orthorhombic HfZrTi2O8 (C222)
functional: GGA-PBE
volume: 13.1 Å³ per atom

CuAu-ordered In0.5Ga0.5Sb
functional: GGA-PBEsol
volume: 31.4 Å³ per atom

rhombohedral Sb2Te3 (R-3m)
functional: PET-OMat-S+D3(BJ) (machine-learned potential)
volume: 31.9 Å³ per atom
measured: volume = 31.97 Å³/atom (302 K, diffraction)

TiPtSe2Te2 (P3m1)
functional: PBE+D3(BJ)
volume: 22.9 Å³ per atom

monoclinic Nb3Co5Ni3 (Cm)
functional: MACE-MPA-0 (machine-learned potential)
volume: 12.6 Å³ per atom

rhombohedral TiSn3O8 (R-3)
functional: rigid-ion Morse (force field)
volume: 10.8 Å³ per atom

SnPbAl4O8 (Pm)
functional: r2SCAN meta-GGA
volume: 14.2 Å³ per atom

hexagonal K3B2Ta3O12 (P-62m)
functional: SevenNet-l3i5+D3(BJ) (machine-learned potential)
volume: 13.3 Å³ per atom
measured: volume = 13.02 Å³/atom (diffraction)